Calculated properties

Formula  Space group  Case  Theory  Average volume per atom [Å3/atom]  experiment
HT-CoLiO₂  -  uniaxial [0001] strain of +0.5%  PET-OMAD-S (machine-learned potential)  7.9  unstrained CoLiO2 (R-3m): volume 8.06 Å³/atom (diffraction)
Cu₃Zn₂Ca  Cmmm  uniaxial [100] strain of -3%  SevenNet-0 (machine-learned potential)  16.0  -